How well do first-principles methods describe NASICON-type Nb2(PO4)3?

Volume. Calculations give 14.19 Å³/atom with r2SCAN+rVV10. Measurements give 14.21 Å³/atom (diffraction).